{"compound": "triclinic MgCdZnSe3", "space_group": "No. 1", "method": "vdW-DF2", "ΔEf [eV atom⁻¹]": -0.93}
{"compound": "1T-PdSe2", "system": "at 2 GPa", "method": "DFT-LDA", "mean density of states in a window of roughly ±0.2 eV centred on EF [states/eV per atom]": 0.414, "avg. Fermi velocity vF [10⁵ m/s]": 5.797}
{"compound": "orthorhombic GeSiO4", "space_group": "No. 65", "system": "+0.8% biaxial strain in the (010) plane", "method": "GLLB-SC", "calculated bandgap [eV]": 5.29}
{"compound": "rhombohedral TeO3", "space_group": "No. 167", "system": "-0.8% biaxial strain in the (10-10) plane", "method": "HSE06 hybrid DFT", "calculated direct band gap [eV]": 3.069}
{"compound": "CdHg3ZnSe5", "space_group": "Imm2", "system": "at 2 GPa", "method": "r2SCAN meta-GGA", "unit-cell edge length a [Å]": 4.224, "lattice parameter b [Å]": 4.224, "length of lattice vector c [Å]": 30.23, "ρ [g/cm³]": 7.231, "average distance from each atom to its closest neighbor [Å]": 2.578}
{"compound": "tetragonal BSi2P", "space_group": "No. 122", "system": "at 8 GPa", "method": "DFT (PBEsol)", "remark": "without LO-TO splitting", "top zone-centre optical mode [cm-1]": 821}
{"compound": "tetragonal PbSnAs2", "space_group": "No. 122", "method": "optB88-vdW", "V/N [Å³ per atom]": 30.4}
{"compound": "tetragonal AgCu2I4", "space_group": "No. 111", "system": "+2.4% biaxial strain in the (001) plane", "method": "DFT (PBEsol)", "remark": "doubtful: the average over energy may be far from the value at the Fermi level itself, and can even change the other way", "mean density of states in a window of roughly ±0.2 eV centred on EF [states/eV per atom]": 0.719}
{"compound": "trigonal RaAs2O6", "space_group": "No. 162", "method": "r2SCAN meta-GGA", "V/N [Å³ per atom]": 14.0}
{"compound": "orthorhombic Na2InI3", "space_group": "No. 71", "method": "r²SCAN+SOC", "calculated bandgap [eV]": 2.54}
{"compound": "monoclinic Ca3Zn2P4", "space_group": "No. 12", "method": "r2SCAN meta-GGA", "unit-cell edge length a [Å]": 15.06, "lattice parameter b [Å]": 4.047, "length of lattice vector c [Å]": 6.513, "ρ [g/cm³]": 3.406, "average distance from each atom to its closest neighbor [Å]": 2.557, "lattice angle β of the conventional cell [degrees]": 113.0}
{"compound": "Bi3S3O2", "space_group": "I4/mmm", "method": "rVV10", "remark": "without LO-TO splitting", "top zone-centre optical mode [cm-1]": 489}
{"compound": "monoclinic Si3GeC6", "space_group": "No. 8", "method": "HSE06 hybrid DFT", "lowest zone-center optical phonon frequency (negative if imaginary) [cm-1]": 173.6}
{"compound": "Sn3TeSe8", "space_group": "R-3m", "method": "r²SCAN+rVV10", "lowest zone-center optical phonon frequency (negative if imaginary) [cm-1]": 55.44}
{"compound": "tetragonal RbLiWO4", "space_group": "No. 82", "system": "-1.2% uniaxial strain along [001]", "method": "r2SCAN meta-GGA", "lowest zone-center optical phonon frequency (negative if imaginary) [cm-1]": 77.57}
{"compound": "rhombohedral Na2InBiI6", "space_group": "No. 146", "method": "DFT (PBEsol)", "low-frequency dielectric constant": 15.1}
{"compound": "cubic AuCu4In", "space_group": "No. 216", "method": "HSEsol", "mean density of states in a window of roughly ±0.2 eV centred on EF [states/eV per atom]": 0.338}
{"compound": "corundum-type Ga2O3", "system": "+4.5% uniaxial strain along [1-100]", "experimental value": "unstrained Ga2O3 (corundum, R-3c): smallest direct gap 5.32 eV", "method": "RS-DDH", "calculated direct band gap [eV]": 5.170}
{"compound": "monoclinic Rb3BAs2", "space_group": "No. 15", "system": "+3.6% shear strain between [001] and [010]", "method": "HSE06 hybrid DFT", "calculated bandgap [eV]": 2.02}
{"compound": "Ba2PtI", "space_group": "P21/m", "method": "DFT (PBEsol)", "bulk modulus B0 [GPa]": 30}
{"compound": "tetragonal Mg4Mn4SiGe3", "space_group": "No. 107", "method": "DFT (PBEsol)", "magnetic moment [Bohr magnetons per atom]": 0.62}
{"compound": "orthorhombic MgAg3", "space_group": "No. 47", "method": "DFT (PBEsol)", "lowest zone-center optical phonon frequency (negative if imaginary) [cm-1]": 85.81, "electron-phonon coupling constant λ": 0.187, "mean free path le of conduction electrons at 300 K [nm]": 29.07}
{"compound": "tetragonal Cu2ZnCl4", "space_group": "No. 111", "method": "r2SCAN meta-GGA", "V/N [Å³ per atom]": 21.5}
{"compound": "orthorhombic KCN", "space_group": "No. 59", "method": "r²SCAN+D3(BJ)-ATM", "remark": "without LO-TO splitting", "top zone-centre optical mode [cm-1]": 2150}
{"compound": "monoclinic Sr4AsSe2I", "space_group": "No. 10", "method": "HSE06 hybrid DFT", "V/N [Å³ per atom]": 33.0}
{"compound": "orthorhombic BeZnS2", "space_group": "No. 31", "method": "r²SCANh", "calculated direct band gap [eV]": 3.935}
{"compound": "CaOF", "space_group": "C2/m", "method": "HSE06 hybrid DFT", "calculated direct band gap [eV]": 6.120}
{"compound": "trigonal MgZnO2", "space_group": "No. 156", "method": "r2SCAN meta-GGA", "average lattice thermal conductivity at 300 K [W/(m K)]": 45.08, "κL (⊥ c, 300 K) [W/(m K)]": 49.83, "lattice contribution to the c-axis thermal conductivity at 300 K [W/(m K)]": 35.58, "lattice thermal conductivity (κxx + κyy + κzz)/3 at 300 K with one isotope per element [W/(m K)]": 49.32}
{"compound": "B20 RuGe", "space_group": "P213", "system": "-3% uniaxial strain along [001]", "method": "DFT-LDA", "lowest zone-center optical phonon frequency (negative if imaginary) [cm-1]": 112.7}
{"compound": "GaAl3N4", "space_group": "P-43m", "system": "+0.75% biaxial strain in the (111) plane", "method": "PET-OMAD-S+D3(BJ) (machine-learned potential)", "V/N [Å³ per atom]": 10.6}
{"compound": "triclinic Ge4TeSeS4", "space_group": "No. 1", "method": "r2SCAN meta-GGA", "GH [GPa]": 5.10, "VRH-averaged elastic modulus E [GPa]": 12.80, "Γ-point frequency of the computational cell's topmost phonon branch [cm-1]": 418.5, "Poisson's ratio (Voigt–Reuss–Hill average)": 0.256, "longitudinal wave velocity of the polycrystalline aggregate [km s⁻¹]": 2.268, "transverse acoustic velocity vT in polycrystalline form [km s⁻¹]": 1.299}
{"compound": "kesterite CuAgZnSnS4", "experimental value": "CuAgZnSnS4 (I-4): band gap 1.57 eV (film, reflectance)", "method": "HSE06 hybrid DFT", "calculated bandgap [eV]": 1.45}